Computed values

Task: estimate the DFT (r2SCAN) result for monoclinic Mg15Se11Te4 (space group P2_1).
Answer: ΔHf -1.35 eV per atom

Q: What does DFT (r2SCAN) give for triclinic CNV6 (space group P1)?
A: The V/N is 11.4 A^3/atom.

Task: estimate the DFT (r2SCAN) result for hexagonal BaN6W3 (space group P-62m).
Answer: V/N 14.9 A^3/atom

Q: What does hybrid DFT (HSE06) give for monoclinic O3Pb2 (space group P2_1/c)?
A: The net magnetization is 0.00 μ_B/atom.

Task: estimate the DFT (r2SCAN) result for orthorhombic BaCaGeO4 (space group Pnma).
Answer: mass per unit volume 4.79 g/cm^3, energy relative to competing phases 19 meV/atom and cohesive energy 5.51 eV per atom

Q: What does G0W0 from r2SCAN give for triclinic TiO2(HF)·H2O (space group P-1)?
A: The calculated G₀W₀ gap is 5.18 eV.

Q: What does QSGW with the vertex give for TaSbO4 (space group Pna21)?
A: The quasiparticle band gap from QSGW including vertex corrections is 5.28 eV and the smallest direct gap in vertex-corrected quasiparticle self-consistent GW is 5.28 eV.
When TaSbO4 (Pna21) is measured, the band gap is 3.7 eV (powder, diffuse reflectance).

Q: What does DFT (r2SCAN) give for rhombohedral Hf3LiN4 (space group R-3m)?
A: The elastic shear modulus is 106 GPa and the Young's modulus is 262 GPa.

Task: estimate the DFT (r2SCAN) result for cubic NaO3Tc (space group Pn-3).
Answer: mass per unit volume 4.49 g/cm^3, energy relative to competing phases 64 meV/atom, cohesive energy 4.88 eV per atom and Fermi-level density of states 0.15 per eV per atom

Task: estimate the DFT (r2SCAN) result for AcInO3 (space group Pnma).
Answer: ΔHf -2.79 eV per atom

Q: What does RPBE give for the (001) surface of Pd5Cd (space group C2/m) (slab: large)?
A: The RPBE adsorption energy of H is -0.23 eV, the RPBE adsorption energy of S is -0.56 eV and the difference in energy of adsorption (H minus S) at the GGA-RPBE level is 0.33 eV.

Q: What does DFT (r2SCAN) give for Ta7Sb (space group Im-3m)?
A: The mass per unit volume is 15.83 g/cm^3, the cohesive energy is 7.32 eV per atom and the Fermi-level density of states is 0.685 per eV per atom.

Task: estimate the DFT (r2SCAN) result for rhombohedral Al16Gd6O48Si3Y6 (space group R3).
Answer: V/N 11.1 A^3/atom

Task: estimate the DFT (r2SCAN) result for the (111) surface plane of tetragonal Al2CoFe (space group I4/mmm).
Answer: surface energy per unit area 2.43 J/m²

Task: estimate the r2SCAN+rVV10 result for 3R-MoTe2 (space group R3m).
Answer: net magnetization 0.00 μ_B/atom

Q: What does r2SCAN+U give for orthorhombic F2Mn (space group Pbcn)?
A: The mass per unit volume is 3.99 g/cm^3 and the energy relative to competing phases is -210 meV/atom.
When it is measured, the density is 3.99 g/cm³ (orthorhombic high-pressure phase (II), X-ray density, X-ray diffraction).

Task: estimate the DFT (r2SCAN) result for tetragonal Lu2Si4Ta2Ti (space group P4_1).
Answer: mass per unit volume 9.40 g/cm^3, energy relative to competing phases -6 meV/atom, cohesive energy 6.16 eV per atom and Fermi-level density of states 0.48 per eV per atom

Task: estimate the hybrid DFT (HSE06) result for tetragonal Li8SSeTe2 (space group I4/mmm).
Answer: calculated minimum direct band gap 3.10 eV

Q: What does DFT (r2SCAN) give for the (311) surface plane of orthorhombic Sn2Zr (space group Fddd)?
A: The surface energy per unit area is 1.09 J/m².

Task: estimate the DFT (r2SCAN) result for triclinic Ag7CuGa7MnO8S8 (space group P1).
Answer: elastic shear modulus 14 GPa and Young's modulus 38 GPa

Q: What does HSEsol give for orthorhombic BaKNbS4 (space group Pnma)?
A: The ΔHf is -1.59 eV per atom.

Q: What does DFT (r2SCAN) give for tetragonal Be3N4Te (space group I-42m)?
A: The elastic shear modulus is 140 GPa and the Young's modulus is 336 GPa.

Task: estimate the rev-vdW-DF2 result for trigonal LuTe2 (space group P-3m1).
Answer: V/N 32.2 A^3/atom

Task: estimate the r2SCAN+rVV10 result for hexagonal CsTe3Y2 (space group P6_3/mmc).
Answer: ΔHf -1.63 eV per atom

Q: What does hybrid DFT (HSE06) give for NaYBi2MgI12 (space group P312)?
A: The calculated bandgap is 3.67 eV.

Q: What does DFT (r2SCAN) give for tetragonal Ni3Pt9ScTi3 (space group P4/mmm)?
A: The elastic shear modulus is 110 GPa and the Young's modulus is 286 GPa.

Task: estimate the DFT (r2SCAN) result for orthorhombic B9Mn8Si2V (space group Cmcm) (remark: the magnetic order is undecided).
Answer: highest magnetic moment on any atom 2.28 Bohr magnetons, μ_0M_s 0.00 T, Fermi-level spin polarization magnitude 0.00 % and magnetic energy difference ΔE = E_other − EFM (lowest-energy other order) -16 meV per magnetic atom

Q: What does DFT (r2SCAN) give for tetragonal NbSTa (space group P4/nmm)?
A: The V/N is 17.7 A^3/atom.

Task: estimate the hybrid DFT (HSE06) result for monoclinic BaCaF8Zr (space group C2/c).
Answer: calculated bandgap 8.23 eV

Q: What does DFT (r2SCAN) give for CoSn3O7 (space group P-1)?
A: The ΔHf is -1.68 eV per atom.

Q: What does hybrid DFT (HSE06) give for tetragonal BeGeLi2S4 (space group I-4)?
A: The calculated bandgap is 3.89 eV.

Task: estimate the DFT (r2SCAN) result for triclinic Mo7O24Te (space group P1).
Answer: V/N 12.9 A^3/atom